tetragonal KCdAs (P4/nmm, tetragonal) | r2SCAN+rVV10 | larger of the average electron and hole effective masses 0.50 m_0
tetragonal CsZn2Sb2 (I4/mmm, tetragonal) | r2SCAN+rVV10 | average volume per atom 30 Å3/atom
tetragonal RbCuO (I4/mmm, tetragonal) | DD-r2SCANH with spin-orbit coupling | energy by which the lowest direct gap exceeds the band gap with the DD-r2SCANH functional 0.00 eV
orthorhombic Ca4AsCl5 (Cmmm, orthorhombic) | r2SCAN with independent particles and HSE06's gap, at long wavelengths | zero-frequency birefringence at the independent-particle level 0.017 | independent-particle refractive index in the long-wavelength limit 1.90
tetragonal CeIrPN (P4/nmm, tetragonal) | phonons alone in r2SCAN, at 300 K | electron λ_mfp (300 K, r2SCAN) 5.2 nm
Ca2Hg (Pnma) | r²SCAN | mass per unit volume 4.98 g/cc | energy relative to competing phases -13 meV per atom | E_coh per atom 1.99 eV per atom | electronic DOS g(EF) 0.80 per eV per atom
RbAgCrO4 (P3m1) | r2SCAN+rVV10 | mass per unit volume 4.71 g/cc | energy relative to competing phases 43 meV per atom | E_coh per atom 4.39 eV per atom
trigonal InSi2SCl (P3m1, trigonal) | HSE06 | theoretical minimum direct energy gap 2.22 eV
orthorhombic LaGaO3 (Pnma, orthorhombic) | r²SCAN | mass per unit volume 7.21 g/cc | energy relative to competing phases -16 meV per atom | E_coh per atom 6.02 eV per atom; vs expt.: density 7.208 g/cm³ (perovskite, from unit-cell volume)
tetragonal ordered Ba0.5Sr0.5Tl3 (P4/mmm, tetragonal) | GGA-PBE | mass per unit volume 9.19 g/cc | energy relative to competing phases 33 meV per atom | E_coh per atom 2.20 eV per atom | electronic DOS g(EF) 0.72 per eV per atom
rhombohedral Zr2NCl2 (R-3m, rhombohedral) | rev-vdW-DF2 | net magnetic moment μ 0.0 μ_B/atom
trigonal KNaSO4 (P3m1, trigonal) | r2SCAN, of the electrons alone, at long wavelengths | refractive index n 1.503 | optical birefringence 0.008; vs expt.: refractive index 1.49 (powder, at 589 nm, in the basal plane, grain immersion)
trigonal MgBe2N2 (P-3m1, trigonal) | GGA-PBEsol | isochoric thermal pressure coefficient γV at 300 K calculated with PBEsol 4.58 MPa/K
rhombohedral Ti2ON (R-3m, rhombohedral) | PBEsol with the coupling to phonons | Sommerfeld constant γ 5.82 mJ/(mol K²)
L12 PdCu3 (Pm-3m, cubic) | isotropic Eliashberg theory in PBEsol | superconducting critical temperature Tc from the isotropic Eliashberg equations 0.0 K
MoO3-II (P21/m, monoclinic) | HSE06 | theoretical minimum direct energy gap 4.26 eV; vs expt.: MoO3 (orthorhombic alpha-MoO3, Pnma): smallest direct gap 3.2 eV (nanostructure, diffuse reflectance spectroscopy)
rhombohedral RbAsF6 (R-3, rhombohedral) | r²SCAN | E_f -2.7 eV per atom
SiSeS (Pna21) | r2SCAN+rVV10 | mass per unit volume 3.28 g/cc | E_coh per atom 4.12 eV per atom; vs expt.: SiSeS (phase not stated): density 2.63 g/cm³ (orthorhombic, shock-synthesised)
OsAsTe (P21/c) | r²SCAN (remark: without LO-TO splitting) | highest Γ-point phonon frequency 307 cm⁻¹
tetragonal Cs5AgCl4 (P4/mmm, tetragonal) | r²SCAN | ε_inf 3.57 | min. optical phonon freq. 21 cm⁻¹ | highest phonon frequency at Γ with the non-analytical term correction 153 cm⁻¹ | vibrational frequency of Ag with all other atoms fixed 50 cm⁻¹
tetragonal W2ReSi2 (P4/mbm, tetragonal) | PET-OMAD, quasi-harmonic to first order (on a structure that the potential relaxed and DFT didn't) | direction-averaged linear CTE at 300 K (MLIP) 3.0 ppm/°C | mean linear thermal expansion coefficient from 300 to 1000 K predicted by a machine-learning potential 3.4 ppm/°C | Grüneisen γ (300 K, ML potential) 0.91 | linear thermal expansion coefficient along the a axis at 300 K from a machine-learning potential 4.4 ppm/°C | MLIP-predicted axial thermal expansion coefficient αb at 300 K 4.4 ppm/°C | linear thermal expansion coefficient αc at 300 K calculated with a machine learning interatomic potential 0.0 ppm/°C
CaHf2S4 (C2/m) | r²SCAN | mass per unit volume 5.82 g/cc | E_coh per atom 5.73 eV per atom | electronic DOS g(EF) 0.362 per eV per atom
monoclinic SnO (P21/c, monoclinic) | HSE06 | average volume per atom 21 Å3/atom; vs expt.: SnO (P4/nmm): volume 17.46 Å³/atom (diffraction)
orthorhombic KSmHf2O6 (Pmn21, orthorhombic) | HSE06 (remark: 4f levels left out) | theoretical energy gap 5.9 eV